Computed values

Crystal	Symmetry	System	experiment	Method	Remark	Result
MgZrO₃ (magnesium zirconium oxide)	I4/mcm, no. 140	(310)-oriented surface	-	r²SCAN	perhaps lowered by a distortion	E_surf 0.1 J m⁻²
CaTeO₄	Pbcn, no. 60	-	-	r²SCAN	-	density 4.63 g cm⁻³; decomposition energy ΔEd (compound minus competing phases) -49 meV atom⁻¹; atomisation energy per atom 4.58 eV/atom
Si₂BP	I-42d, no. 122	-	-	an optimally tuned hybrid (PBE-based)	-	calculated difference between the minimum direct gap and the fundamental gap with the optimally tuned hybrid functional 0.00 eV; tuned amount of Fock exchange in the short range 19.5 %; spread Ω of the Wannier function used in the optimal tuning 1.90 Å²
beta1-Cu₃Al	-	-	-	r²SCAN	-	modulus of rigidity (G) 43 GPa
Ga2Te3	Cc	-	-	r2SCAN+rVV10	-	modulus of rigidity (G) 20 GPa; elastic modulus (E) 49 GPa
Ba₈AuTa₇O₁₆N₈	P4mm, no. 99	(001)-oriented surface	-	r²SCAN	may be polar	E_surf 1.0 J m⁻²
coesite (SiO₂)	C2/c, no. 15	-	bulk modulus = 103 GPa (coesite-I (monoclinic), single crystal, single-crystal XRD in diamond anvil cell)	r²SCAN	-	compression modulus 105 GPa
Sc3Pd4In	Im-3m	-	-	r²SCAN	-	net spin moment 0.0 μB/atom